HSE06 run on trigonal Sc₂In₃Ga₃N₈ (P3m1, trigonal) finished: calculated smallest direct gap = 1.619 eV
HSE06 run on Rb2PbSb2 (Ibam) finished: calculated smallest direct gap = 0.897 eV
CAM-B3LYP run on NaMgSb (F-43m) finished: calculated smallest direct gap = 4.259 eV
LAK run on rhombohedral CsBaF₃ (R3c, rhombohedral), constrained to the FrBaF₃ lattice finished: calculated smallest direct gap = 6.027 eV
HSE06 run on tetragonal LaYNb₂O₈ (I4̄, tetragonal) finished: calculated smallest direct gap = 5.712 eV
HSE06 run on triclinic Ag₂InGaSSe₃ (P1, triclinic) finished: calculated smallest direct gap = 1.340 eV
HSE06@PBE run on cubic Cs₂NaYBr₆ (Fm3̄m, cubic), constrained to the Cs₂NaYCl₆ lattice finished: calculated smallest direct gap = 5.496 eV
LDA run on chalcopyrite CuAlS₂, under biaxial strain of -1.5% in the (110) plane (remark: doubtful: the result may owe much to the strain of another method's geometry) finished: calculated smallest direct gap = 1.743 eV; vs experiment: unstrained CuAlS2 (I-42d): band gap 3.5 eV (optical absorption and thermoreflectance)
HSE06 run on cubic Cs₂CaMgF₆ (Fm3̄m, cubic) finished: calculated smallest direct gap = 9.484 eV
LDA run on In3AlAs4 (R3m) (remark: doubtful: the gap is so narrow that the bands may be crossed or inverted) finished: calculated smallest direct gap = 0.047 eV
r2SCANh run on scheelite-type CaMoO₄ (I4₁/a, tetragonal), under biaxial strain of -0.5% in the (110) plane finished: calculated smallest direct gap = 4.800 eV; vs experiment: unstrained CaMoO4 (I41/a): band gap 4.76 eV (single crystal, optical absorption edge)
LDA run on monoclinic GaScIn₂N₄ (Cm, monoclinic) finished: calculated smallest direct gap = 1.516 eV
r2SCAN+D3(BJ) run on triclinic AsPO₂F₆ (P1̄, triclinic), external pressure of 2 GPa finished: calculated smallest direct gap = 5.911 eV
LAK run on tetragonal ordered CaS₀.₅Se₀.₅ (P4/mmm, tetragonal), under biaxial strain of +0.75% in the (001) plane finished: calculated smallest direct gap = 2.956 eV
N12-SX run on rhombohedral MgCdSSe (R3m, rhombohedral) finished: calculated smallest direct gap = 2.466 eV
LDA run on RbNbTe2 (P-6m2) finished: calculated smallest direct gap = 0.698 eV
HISS+SOC run on wolframite-type GaNbO₄ finished: calculated smallest direct gap = 5.648 eV
PBEsol run on orthorhombic ordered In₀.₅Ga₀.₅P (Pmc2₁, orthorhombic) finished: calculated smallest direct gap = 0.966 eV; vs experiment: In0.5Ga0.5P (alloy, F-43m): band gap 1.9 eV (298 K, direct, random alloy (disordered Ga/In))
PBE0-1/3 run on SnB2ZrS3O3 (P1), on the lattice of PbB2ZrS3O3 finished: calculated smallest direct gap = 4.230 eV
r²SCAN run on rhombohedral MgSnSe₂ (R3̄m, rhombohedral) finished: calculated smallest direct gap = 0.828 eV
HSE06 run on AuInS2 (R-3m) finished: calculated smallest direct gap = 2.078 eV
HSE06 run on tetragonal YAgSe₂ (P4̄2₁m, tetragonal) finished: calculated smallest direct gap = 1.838 eV
HISS+SOC run on hexagonal LaTeF (P6₃/mmc, hexagonal), constrained to the LaSeF lattice finished: calculated smallest direct gap = 1.401 eV
DD-RSH-CAM run on Sc5Y3N8 (P4mm) finished: calculated smallest direct gap = 1.103 eV
LDA run on rhombohedral SnB₂TiO₆ (R3̄, rhombohedral) finished: calculated smallest direct gap = 2.111 eV
HSE06 run on hexagonal CaAlSbO (P6₃mc, hexagonal) finished: calculated smallest direct gap = 2.082 eV
rSCAN run on CdInAsS (R3m) finished: calculated smallest direct gap = 0.480 eV
r2SCAN50+SOC run on fergusonite LuTaO₄ (C2/c, monoclinic) finished: calculated smallest direct gap = 9.319 eV
optB88-vdW run on hexagonal ZnTe (P6₃mc, hexagonal), under biaxial strain of +0.75% in the (101̄0) plane finished: calculated smallest direct gap = 0.912 eV; vs experiment: ZnTe (P63mc): band gap 2.3 eV (nanostructure, micro-photoluminescence of single nanowires at room temperature)
N12-SX run on cubic Be₄Se₃O (P4̄3m, cubic) finished: calculated smallest direct gap = 2.677 eV
HSE06 run on In3Al3P2Sb4 (P3m1) finished: calculated smallest direct gap = 0.200 eV
HISS run on monoclinic RbBe₂F₅ (C2, monoclinic), strained +2.25% in shear between [001] and [010] finished: calculated smallest direct gap = 10.52 eV, energy difference ΔE with respect to the unstrained lattice = 0.257 meV atom⁻¹, shearing stress (τ) = 0.249 GPa